Calculated properties

formula  space group  system  functional  remark  result  experiment
AlW₅Ti₆  Immm  -  r2SCAN  -  mean density of states in a window of roughly ±0.4 eV centred on E_F 1.072 states/eV per atom  -
MoF6  P-31m  at 1.5 GPa  rev-vdW-DF2  -  average volume per atom 13.3 Å3/atom  MoF6 (Pnma) at ambient pressure: volume = 14.21 Å³/atom (diffraction)
Ag₃NaC₄N₄S₄  P1  -  PBEsol  -  formation energy per atom 0.12 eV per atom  -
NiZn₂O₃  P-3m1  -  PBEsol+DMFT  -  maximum dynamically screened moment of a d shell in the paramagnetic state 1.884 μB; largest instantaneous d-electron local moment 1.913 μB  -
Sc₂Y₃SiTe₅  C2/m  -  HSEsol+SOC  -  calculated energy gap 0.00 eV  -
Rh₃CoSb₄P₄  P1  -  r2SCAN  -  crystal density 7.547 g cm⁻³; mean nearest-neighbour (NN) spacing 2.383 angstrom; lattice parameter a 6.137 angstrom; b lattice parameter 6.188 angstrom; c 6.200 angstrom; average distance from the Sb site to its 4 nearest neighbors 2.621 angstrom  -
PdRuHf₂P₂  P-4m2  -  TPSS  -  calculated energy gap 0.43 eV  -
TiLaO₃  P3m1  -  SevenNet-0 (machine-learned potential)  -  average volume per atom 13.3 Å3/atom  TiLaO3 (Pm-3m): volume = 12.05 Å³/atom (diffraction)
Ru2AgCu3  Amm2  -  PBEsol  -  mean density of states in a window of roughly ±0.2 eV centred on E_F 1.127 states/eV per atom; G_VRH 51.76 GPa; VRH Young's modulus 142.9 GPa; Poisson's ratio from the Hill-averaged bulk and shear moduli 0.380; polycrystalline P-wave velocity 5.041 km s⁻¹; aggregate shear-wave velocity V_S 2.217 km s⁻¹  -
Mo₂W₂S₂Te₅Se  Cm  (001) biaxial strain, ε_∥ = +3%, ε_⊥ = 0  rev-vdW-DF2  doubtful  effective mass of electrons 0.60 m_e  -
In₂V₃HfC₂  P3m1  -  BLYP  doubtful: it includes the strain energy of another functional's geometry  formation energy per atom -0.38 eV per atom  -
NiK₄O₄  C2/m  NSP calculation  r2SCAN  -  lattice parameter a 8.812 angstrom; b lattice parameter 6.207 angstrom; c 5.917 angstrom; crystal density 2.952 g cm⁻³; mean nearest-neighbour (NN) spacing 2.193 angstrom  -